Q: What does optB88-vdW give for CdI2-type hafnium diselenide ((0001) plane strained biaxially by -1.6%)?
A: The volume is 25 Å³/atom.

Q: What does LDA give for boron nitride (Fmm2) (ε_[001] = -3%, uniaxial) (remark: without LO-TO splitting)?
A: The highest zone-center phonon frequency is 1497 cm-1.
When unstrained BN (hexagonal, AA' stacking, P63/mmc) is measured, the highest zone-centre phonon is 1367 cm⁻¹ (infrared spectroscopy).

Q: What does PBE+D3 give for strontium lanthanum gallate (I4mm) ((110) plane strained biaxially by +0.75%) (remark: doubtful)?
A: The hole mass (harmonic mean over directions) is 2.449 m_e.

Task: estimate the GGA-PBE result for TiWSi<sub>4</sub> (Amm2) ((001) plane strained biaxially by -3.6%).
Answer: volume 14 Å³/atom